First-principles data

According to r2SCAN+rVV10, C5H10N3O4P (P-1, no. 2) has a C11 of 48.2 GPa, a C12 of 10.1 GPa, a C13 of 19.6 GPa, a C22 of 18.9 GPa, a C23 of 16.4 GPa and a C33 of 29.5 GPa.
At the r2SCAN level, ZrScCa2As4 (P2/m, no. 10) shows a C44 of 53.8 GPa, a C55 of 52.7 GPa, a C66 of 40.7 GPa, a C15 of -20.5 GPa, a C25 of 20.9 GPa and a C35 of -0.5 GPa.
According to r2SCAN, LiCaBO3 (Pbca) has a C44 of 64.0 GPa, a C55 of 29.7 GPa and a C66 of 44.9 GPa.
According to r2SCAN, alpha-potassium octahydridotriborate has a C46 of -1.5 GPa.
According to r2SCAN, LiCaP3O9 (P-1) has a C24 of -8.9 GPa, a C25 of 4.5 GPa, a C26 of 0.5 GPa, a C34 of -5.2 GPa, a C35 of 11.9 GPa and a C36 of 6.3 GPa.
At the r2SCAN+rVV10 level, C7H6CuN5 (P21, no. 4) shows a C11 of 38.6 GPa, a C12 of 15.0 GPa, a C13 of 26.5 GPa, a C22 of 58.0 GPa, a C23 of 13.7 GPa and a C33 of 45.9 GPa.
According to r2SCAN+rVV10, C9H14CdKN3O10 (P-1, no. 2) has a C24 of 6.3 GPa, a C25 of 5.8 GPa, a C26 of 16.0 GPa, a C34 of 11.8 GPa, a C35 of 7.5 GPa and a C36 of 9.8 GPa.
At the r2SCAN level, AgCuPdMg3Y3 (P-6, no. 174) shows a C11 of 89.5 GPa, a C12 of 43.8 GPa, a C13 of 61.3 GPa, a C33 of 81.6 GPa and a C44 of 33.9 GPa.
At the r2SCAN+rVV10 level, Pr6RuBr10 (P-1) shows a C45 of 4.0 GPa, a C46 of -1.8 GPa and a C56 of -0.3 GPa.
When CH4ON2 (P-421m) is measured, the C11 is 11.7 GPa (293 K, adiabatic constants), the C12 is 10.7 GPa (293 K, adiabatic constants), the C13 is 9.2 GPa (293 K, adiabatic constants), the C33 is 54 GPa (293 K, adiabatic constants), the C44 is 6.2 GPa (293 K, adiabatic constants) and the C66 is 10.6 GPa (293 K, adiabatic constants). According to r2SCAN+rVV10, urea (CH4ON2) (P-421m) has a C11 of 19.4 GPa, a C12 of 19.0 GPa, a C13 of 12.1 GPa, a C33 of 77.3 GPa, a C44 of 9.2 GPa and a C66 of 23.9 GPa.
According to r2SCAN, CrV3C (C2/m, no. 12) has a C46 of 22.2 GPa.
At the r2SCAN level, barium lanthanum indate (Pca21, no. 29) shows a C44 of 48.2 GPa, a C55 of 51.9 GPa and a C66 of 50.5 GPa.
At the r2SCAN+U+rVV10 level, C4H10CoKN2O7 (P2/c, no. 13) shows a C11 of 25.9 GPa, a C12 of 18.0 GPa, a C13 of 21.5 GPa, a C22 of 30.0 GPa, a C23 of 15.1 GPa and a C33 of 46.2 GPa.
According to r2SCAN, CuMn2Sr2As2O2 (I-4m2, no. 119) has a C11 of 174 GPa, a C12 of 63.0 GPa, a C13 of 43.8 GPa, a C33 of 98.8 GPa, a C44 of 59.8 GPa and a C66 of 70.9 GPa.
At the r2SCAN level, Al2ZnCu3 (P4/mmm, no. 123) shows a C11 of 153 GPa, a C12 of 129 GPa, a C13 of 125 GPa, a C33 of 172 GPa, a C44 of 115 GPa and a C66 of 85.7 GPa.
At the r2SCAN+rVV10 level, AuRbI6 (P-1, no. 2) shows a C45 of 3.5 GPa, a C46 of -0.3 GPa and a C56 of 2.9 GPa.